First-principles data

- (1 1 0)-oriented B2 cobalt aluminide surface in Pm-3m, 8.1 Å thick layer: GGA-PBE work function 4.8 eV
- Ba3AlAs3 in Cmce, K_Ba center (7-fold site), 1 out of 12: GGA-PBEsol lattice parameter along the a axis 19.73 Å, cell parameter along the b axis 6.805 Å, cell length c 13.19 Å, average distance from the dopant site to its 7 nearest neighbors 3.445 Å, volume change per atom -0.232 %
- (0 1 0)-oriented TaVO5 surface in P21/m, 7.4 Å thick layer: LDA conduction band minimum below the vacuum level 5.3 eV
- stishovite (silica) in P42/mnm, (0 0 1) facet, 12.1 Å thick layer: HSE calculated direct gap E_g,dir 4.434 eV [measured: bulk SiO2 (P42/mnm): optical gap 8.75 eV (single crystal, 290 K, optical absorption threshold)]